With GW (G₀W₀@r²SCAN), we obtain for PtHf3S7Te in #160 a theoretical Eg of 1.2 eV.

With N12, we obtain for silver scandium fluoride (Ag2ScF5) in #71 (at a pressure of 1.5 GPa) a theoretical Eg of 2.0 eV.

Calculations on NiAs-type TiAs in P63/mmc (at 4 GPa) with hybrid DFT (HSE06) yield a theoretical Eg of 0.0 eV.

In the lab, Ga0.5In0.5P (alloy, F-43m) shows a band gap of 1.9 eV (298 K, direct, random alloy (disordered Ga/In)). With optB88-vdW, we obtain for InGaP2 in P-4m2 (4 + 4 superlattice) a theoretical Eg of 1.0 eV.

Calculations on lead rhodium fluoride (PbRhF6) in #148 with DFT (r2SCAN) yield a theoretical Eg of 0.0 eV.

With DFT (r2SCAN), we obtain for PbGe2Si5 in #156 a theoretical Eg of 0.0 eV.

Calculations on Zn2Pt2IrNiTa2 in #21 (+1.6% isotropic strain within the (001) plane) with DFT-PBEsol yield a theoretical Eg of 0.0 eV.

Calculations on SiSSe in C2/m (at 3 GPa) with RS-DDH yield a theoretical Eg of 3.2 eV.

Calculations on cesium indium bromide (CsIn4Br5) in #87 (constrained to the CsIn4I5 lattice) with HISS+SOC yield a theoretical Eg of 3.2 eV.

With HISS, we obtain for HgNi in Pm-3m (-2.25% biaxial strain in the (001) plane) a theoretical Eg of 0.0 eV.

With rSCAN, we obtain for AuLaOS in #129 a theoretical Eg of 0.6 eV.

As measured, CuI (F-43m) has a band gap of 3.12 eV. With HSE06+D3, we obtain for copper iodide (CuI) in #164 a theoretical Eg of 2.9 eV.

With DD-r²SCANH, we obtain for rubidium telluride (RbTe) in #55 a theoretical Eg of 2.1 eV.

Calculations on B2NP in #31 (under uniaxial strain of -2.25% in the [010] direction) with DFT-PBEsol yield a theoretical Eg of 0.3 eV.

Calculations on GaAl2InAsP3 in #6 with MVS yield a theoretical Eg of 1.9 eV.

Calculations on MnCaTe2O8 in #12 with DFT-PBEsol (remark: doubtful: the cells may differ in a second way, such as a distortion that only some of them made, so their differences needn't come from the stated change) yield a theoretical Eg of 0.4 eV.